compound & space group & system & functional & compression modulus [GPa] & experiment \\
\hline
Sn4Si & #166 & - & PBEsol & 47 & - \\
Pb7S4Se3 & #160 & - & PET-OMat-S (machine-learned potential) & 48 & - \\
ThPb3 & #221 & - & PBEsol & 67 & - \\
TiMoC & #156 & - & MACE-MPA-0 (machine-learned potential) & 269 & - \\
Pb2ScVO6 & #38 & - & r²SCAN & 83 & - \\
WRuSi & #189 & - & PET-OMat-S (machine-learned potential) & 258 & - \\
W & Im-3m & - & PBE & 303 & bulk modulus = 308 GPa (bcc, earlier compression experiment) \\
CaSrSn2O6 & Fm-3m & - & PBE & 148 & - \\
In4BAsSb4 & #160 & - & PET-OMAD-S (machine-learned potential) & 49 & - \\
SnSiGe2 & Pmm2 & - & MACE-MPA-0 (machine-learned potential) & 63 & - \\
TiCuAl & I4mm & - & PET-OMat-S (machine-learned potential) & 123 & - \\
YInN2 & #44 & - & SevenNet-0 (machine-learned potential) & 155 & - \\
rock-salt ZrN & Fm-3m & - & PBE & 250 & bulk modulus = 248 GPa \\
In5PAs2Sb2 & #44 & - & MACE-MPA-0+D3(BJ) (machine-learned potential) & 51 & - \\
GaLuO3 & #146 & using the GaScO3 cell parameters & PET-MAD-S 1.6 (machine-learned potential) & 209 & - \\
rock-salt InN & #225 & using the HfN cell parameters & LDA & 306 & InN (rock-salt, Fm-3m): bulk modulus = 163 GPa (high-pressure phase, zero-pressure value, energy-dispersive XRD) \\